- Ir1 Mg1 Tl1 Zr1 in F-43m, on the lattice of MgZrIrAl: DD-RSH-CAM computed direct band gap 1.722 eV
- N2 Si1 Zn1 in P3m1, at 6 GPa: AM05 computed direct band gap 0.954 eV
- Ba2 N2 Ru1 in I4/mmm: r²SCANh computed direct band gap 0.485 eV
- F3 H2 P1 in Cmcm, at 1 GPa: RS-DDH computed direct band gap 11.57 eV
- I1 Mg1 Sb1 Se2 in C2/m, +1.6% uniaxial strain along [100], other dimensions held: HISS computed direct band gap 2.199 eV
- Li3LaAs2 in P-3m1, on the lattice of Li3LaSb2: hybrid DFT (HSE06) computed direct band gap 1.620 eV
- ordered In0.5Ga0.5Sb in Pmn2_1: HISS computed direct band gap 0.593 eV; vs experiment: In0.5Ga0.5Sb (alloy, F-43m): band gap 0.34 eV
- F6 Li8 S1 in R-3: B3LYP+SOC computed direct band gap 6.475 eV
- Hf2 S6 Sn1 in P-3m1, at 0.5 GPa: r²SCAN+D3(BJ)+SOC computed direct band gap 2.062 eV
- Li1 N3 in C2/m: DFT (PBEsol) computed direct band gap 4.107 eV
- Ba1 Cl6 Cs1 Ga1 in P312: hybrid DFT (HSE06) computed direct band gap 5.004 eV
- alpha-cristobalite GeO2 in P41212, +2.25% uniaxial strain along [100], other dimensions held: DFT (PBEsol) computed direct band gap 3.365 eV; vs experiment: unstrained GeO2 (rutile, P42/mnm): band gap 4.68 eV
- Ga1 Ge1 Te1 in C2/m: hybrid DFT (HSE06) computed direct band gap 0.908 eV
- MoO3 in P63, -1.2% biaxial strain in the (10-10) plane: optB88-vdW computed direct band gap 2.583 eV; vs experiment: MoO3 (orthorhombic alpha-MoO3, Pnma): smallest direct gap 3.2 eV (nanostructure, diffuse reflectance spectroscopy)
- Ag1 Ga1 Se4 Zn2 in I-42m: hybrid DFT (HSE06) computed direct band gap 1.835 eV
- N4 Pt1 Si4 Zn1 in P4_2/mcm: hybrid DFT (HSE06) computed direct band gap 2.475 eV